First-principles data

With HSE06 hybrid DFT, we obtain for Ga₂CuPd (Fm-3m, no. 225) (remark: doubtful: it includes the strain energy of another functional's geometry) a heat of formation of -0.40 eV/atom.
With vdW-DF2, we obtain for B20 cobalt monosilicide (P2₁3, no. 198) (+3% axial strain along [111] at fixed cross-section) (remark: without LO-TO splitting) a highest Γ-point phonon frequency of 380 cm⁻¹. In experiments on unstrained CoSi (P213), the highest zone-centre phonon is 420 cm⁻¹ (single crystal, infrared reflectivity).
With r2SCAN+D3(BJ), we obtain for GaTi₃N₂ (P6₃/mmc, no. 194) an average volume per atom of 11.6 Å^3/atom.
Calculations on Be2Zn5S5Te2 (R3m) with r2SCAN meta-GGA yield an electron band mass of 0.22 mₑ.
Calculations on In₂MgSe₂S₂ (P1, no. 1) with DFT (PBEsol) yield a directionally averaged hole effective mass (harmonic mean) of 0.393 mₑ, a VRH shear modulus G of 15.20 GPa, a polycrystalline Young's modulus (Hill) of 38.84 GPa, a maximum zone-centre phonon frequency ω_max of the modelled cell of 337.1 cm⁻¹, an energy of mixing ΔE_mix (reference states: MgIn₂Se₄ and MgIn₂S₄, both in space group I-4) of 1.822 meV atom⁻¹ and a Poisson's ratio (Voigt–Reuss–Hill average) of 0.278.
With PBEsol+D3(BJ), we obtain for InSiO₃ (P-31m, no. 162) a heat of formation of -2.04 eV/atom.
Calculations on Rh3Al (Pm-3m) with LDA (VWN) yield a D(E) averaged from about 0.2 eV below to about 0.2 eV above E_F of 0.960 states/eV per atom and an avg. Fermi velocity v_F of 3.268 10⁵ m/s.
Calculations on Bi₂YLa (R-3m, no. 166) (biaxially strained by -1% in the (10-10) plane) with MACE-MPA-0 (machine-learned potential) yield an average volume per atom of 34.0 Å^3/atom.
With DFT (PBEsol), we obtain for Zn₂CdMg₃Se₆ (P3m1, no. 156) (remark: without LO-TO splitting) a highest Γ-point phonon frequency of 322 cm⁻¹.
With DFT-LDA, we obtain for BaLi₂AsP (I4mm, no. 107) a heat of formation of -0.96 eV/atom.
Calculations on Hf2TiRu3Fe3Si3 (Imm2) with DFT (PBEsol) yield a Debye temperature from elastic wave velocities of 481.8 K.
With HSE06 hybrid DFT, we obtain for Sr₄SbBiO (I4mm, no. 107) (lattice parameters set to Ba₄SbBiO values) (remark: without LO-TO splitting) a highest Γ-point phonon frequency of 302 cm⁻¹.
With PET-MAD-S 1.6 (machine-learned potential), we obtain for TlZnF3 (Pm-3m) a heat of formation of -2.38 eV/atom.
With HISS, we obtain for Ti4Mo3Cu (Pmmm) a theoretical bandgap of 0.00 eV.
With HSE06 hybrid DFT, we obtain for Ni₂Si₃ (P6₃/mmc, no. 194) (remark: without LO-TO splitting) a highest Γ-point phonon frequency of 387 cm⁻¹.
Calculations on ordered In₀.₈₇₅Al₀.₁₂₅P (R3m, no. 160) with MS1 (remark: doubtful: it includes the strain energy of another functional's geometry) yield a heat of formation of -0.29 eV/atom.